[r2SCAN] PdAuIn2 (P-3m1): V/N = 21.4 Å3/atom
[PET-MAD-S 1.6 (machine-learned potential)] orthorhombic Al1 N3 W1 (Pmc2₁, #26): V/N = 12.5 Å3/atom
[PBEsol] CoPtNi3Al3 (Amm2), +0.5% biaxial strain in the (010) plane: V/N = 12.0 Å3/atom
[HSE06] tetragonal Bi1 Ca2 Cu2 Sb1 (P4̄m2, #115): V/N = 24.0 Å3/atom
[PET-OMAD-S+D3(BJ) (machine-learned potential)] monoclinic C₂₉H₂₃OP (Cc, #9), at p = 0.5 GPa: V/N = 9.3 Å3/atom [experiment: C29H23OP (Cc) at ambient pressure: volume = 10.57 Å³/atom (273 K, diffraction)]
[r2SCAN] trigonal Mg3 S4 Se2 Zn3 (P3m1, #156), -1% uniaxial strain parallel to [11̄00]: V/N = 22.1 Å3/atom
[r2SCAN] Cd2SnS2Te (P3m1): V/N = 24.2 Å3/atom
[PET-OMAD-S (machine-learned potential)] orthorhombic Ba1 Ga2 Hg1 Zn1 (Imm2, #44): V/N = 22.8 Å3/atom